DFT results

crystal  symmetry  theory  enthalpy of formation [eV per atom]  measured
C₇H₈AgN₃O₄  P-1  r²SCAN+rVV10  -0.3  -
MnF₅  Pbcm  r²SCAN+U+rVV10  -2.0  -
K₂HgCdBr₆  R3  r²SCAN+rVV10  -1.2  -
MnIr₃  Pmmn  r2SCAN meta-GGA  -0.2  -
Zn₂GaSiAs₄  I-42m  r2SCAN meta-GGA  -0.3  -
FrNpF₆  R-3  r2SCAN meta-GGA  -3.5  -
Y₅Ru₄Cu  P4/mmm  r2SCAN meta-GGA  -0.3  -
La₅Ga₂P  Pnma  r2SCAN meta-GGA  -0.8  -
BaNiPdZn  R3m  r2SCAN meta-GGA  -0.3  -
BaY5Zn6  Cmmm  r2SCAN meta-GGA  -0.3  -
Cu₂Co₃PdSe₈  R3m  r2SCAN meta-GGA  -0.3  -
Sr₈N₄S  F-43m  r²SCAN+rVV10  -0.9  -
Rb3ZrTe3  C2/m  r²SCAN+rVV10  -1.2  -
Ba₂PdAg₃Sn₄  P-4m2  r2SCAN meta-GGA  -0.5  -
Zr4Rh3Au  Imm2  r2SCAN meta-GGA  -0.8  -
Mg₃SnTe₄  I-42m  r²SCAN+rVV10  -0.7  -
Ag3TaBr2Cl6  C2/m  r²SCAN+rVV10  -1.0  -
Pd₃PtAg₄  Immm  r2SCAN meta-GGA  0.0  -
sodium yttrium fluoride (NaYF₄)  P4/mmm  r2SCAN meta-GGA  -4.0  NaYF4 (alloy, P-6): formation enthalpy -2311 kJ/mol (298 K, oxide melt solution calorimetry)
Sc₆Mn₂Bi  Immm  r2SCAN meta-GGA  -0.2  -
C₁₃H₂₈N₂O₁₃  P1  r²SCAN+rVV10  -0.6  -
Li2CaUSe4  P2/m  r2SCAN meta-GGA  -1.7  -
SrCaSb₂As₂  Pm  r²SCAN+rVV10  -0.8  -
MgWRh₆  P4/mmm  r2SCAN meta-GGA  -0.3  -